DFT results

Mg2Pd2Ag3Au9 (C2) was studied in DFT (PBEsol), where its calculated band gap equals 0.00 eV. A neutral Y vacancy (next to 2 Bi, 3 Ga and 10 Y) in Y$_{10}$Ga$_{3}$Bi$_{3}$ (#189) (supercell of 32 atoms) was studied in BEEF-vdW, where its density of states within about 0.4 eV of the Fermi level equals 0.906 states/eV per atom. Within r2SCAN meta-GGA, a Hf dopant on a Ti site (next to 9 Pd and 5 Ti) in Ti$_{3}$Pd$_{5}$ (#123) (on 1 of 12 sublattice sites) is found to have a lattice constant a of 3.289 Å, a lattice constant c of 11.47 Å, a mean distance from the doped site to its 14 nearest neighbours of 2.957 Å and a change in volume per atom of 1.024 %. Within AM05, a neutral C vacancy (site 2 of 4) in MoSi$_{3}$C$_{4}$ (#1) (supercell of 32 atoms) (remark: doubtful: the cells may differ in a second way, such as a distortion that only some of them made, so their differences needn't come from the stated change) is found to have a density of states within about 0.4 eV of the Fermi level of 0.291 states/eV per atom. A neutral O vacancy in Sr$_{2}$CuO$_{2}$ClI (#107) (supercell of 35 atoms) was studied in HSE06 hybrid DFT, where its density of states within about 0.4 eV of the Fermi level equals 0.074 states/eV per atom. When Cd0.25Zn0.75S (alloy, P63mc) is measured, the band gap is 3.2 eV (film, optical absorption). Within DFT-LDA, the CdZn$_{3}$S$_{4}$ (11$\bar{2}$0) surface (#160) (5.8-Å-thick slab) is found to have a calculated band gap of 2.18 eV. the Ti$_{6}$Ta$_{2}$Mo (0001) surface (#147) (5.6-Å-thick slab) was studied in N12, where its work function equals 3.05 eV. A (001) film of Ni5GeAs2 (about 11 Å thick (on the ordered crystal's own axes), with P for the outermost As) was studied in DFT (PBEsol), where its density of states within about 0.2 eV of the Fermi level equals 0.604 states/eV per atom.